B$_{2}$C$_{8}$HgN$_{8}$ (P$\bar{3}$m1, trigonal), +3% biaxial strain in the (0001) plane, other dimensions held
functional: PBEsol+D3
calculated smallest direct gap: 4.706 eV

MoP (Pnma, orthorhombic)
functional: PET-OMAD-S (machine-learned potential)
volume: 14.2 Å³/atom
experiment: MoP (P-6m2): volume 14.35 Å³/atom (diffraction)